With GGA-PBE, we obtain for a (10-10) slab of CrGeTe2 (space group P-3m1, #164) (3.6 Å film) a vacuum work function of 4.78 eV.

With GGA-PBEsol, we obtain for a (010) slab of MoN2Ti3 (space group Imm2, #44) (8.3 Å film) a vacuum work function of 3.64 eV.

With r²SCAN, we obtain for a film with its surfaces parallel to the (111) planes of copper (Cu) (about 10 Å thick) a vacuum work function of 4.84 eV.

With GGA-PBEsol, we obtain for a neutral missing Mo atom (VMo) (next to 6 Se) in a sheet of Mo4SSe7 (36-atom cell) (remark: doubtful) a vacuum work function of 4.99 eV.

With r²SCAN+rVV10, we obtain for a (110) film of ScAg (about 10 Å thick, with Li for the outermost Sc) a vacuum work function of 3.39 eV.

With GGA-PBEsol, we obtain for a (111) slab of Au3Zn (space group Pm-3m, #221) (4.6 Å film) a vacuum work function of 4.96 eV.

With GGA-PBE, we obtain for the (010) surface of TaWN2 (space group Pmc21) (17.5 Å film) a vacuum work function of 4.36 eV.

With WC, we obtain for a (001) slab of iron diantimonide (FeSb2) (space group Pnnm, #58) (7.8 Å film) (remark: doubtful) a vacuum work function of 4.36 eV.

Calculations on neutral Te on the Bi site (TeBi) (next to 1 Se and 5 Te) in a sheet of Bi2Sb2SeTe5 (20-atom cell) with r²SCAN yield a vacuum work function of 4.76 eV.

Calculations on a (001) slab of ε-iron monosilicide (8.8 Å film) with GGA-PBEsol (remark: doubtful) yield a vacuum work function of 4.56 eV.

Calculations on an isolated sheet of Se4SnTa (space group P2/m, #10) (1 layer) with PBE+D3(BJ) yield a vacuum work function of 5.29 eV.

Experiment gives the (110) surface of Au (Fm-3m) a work function of 5.2 eV (fcc, single crystal, (110) face). With r²SCAN, we obtain for a (110) slab of fcc gold (11.4 Å film) a vacuum work function of 4.97 eV.

With r²SCAN+D4, we obtain for a (100) slab of CdSi3Sr (space group I4mm, #107) (7.0 Å film) a vacuum work function of 3.60 eV.

Calculations on the (010) surface of orthorhombic NiGe (space group Pnma) (6.9 Å film) with r²SCAN yield a vacuum work function of 4.69 eV.

Calculations on a neutral Te vacancy (next to 2 Lu and 4 Te) in a sheet of LuLaTe6 (32-atom cell) with PBE+D3 (remark: doubtful) yield a vacuum work function of 5.21 eV.

Calculations on a (10-10) slab of C14 Laves phase Re2Y (9.4 Å film) with GGA-PBE yield a vacuum work function of 3.12 eV.

With GGA-PBE, we obtain for a (11-20) slab of PdRuSi4 (space group R-3m, #166) (4.0 Å film) a vacuum work function of 4.79 eV.

Experimentally, C (graphene, P63/mmc) has a work function of 4.39 eV (monolayer, threshold X-PEEM). With rVV10, we obtain for an isolated sheet of carbon (C) (space group R-3m, #166) (2 layers) a vacuum work function of 4.31 eV.

With GGA-PBE, we obtain for a (100) slab of Al2CuTi (space group Imm2, #44) (5.5 Å film) a vacuum work function of 3.62 eV.

Calculations on an isolated sheet of As4I3P3 (space group Cm, #8) (4 layers) with RPBE+D3 (remark: doubtful: the k-mesh, or the interpolation on it, may be too coarse) yield a vacuum work function of 5.09 eV.

With r²SCAN, we obtain for a (11-20) slab of CNTi2 (space group R-3m, #166) (7.5 Å film) a vacuum work function of 3.51 eV.

Calculations on a (110) slab of Al4Co3Ru (space group P4/mmm, #123) (4.1 Å film) with GGA-PBEsol yield a vacuum work function of 4.80 eV.

With r²SCAN, we obtain for a (001) slab of AgCu2Sn (space group Cmcm, #63) (8.8 Å film) a vacuum work function of 4.53 eV.

With PBE+D3(BJ), we obtain for an isolated sheet of rhombohedral zinc thioindate (space group R3m, #160) (2 layers) (remark: doubtful) a vacuum work function of 6.86 eV.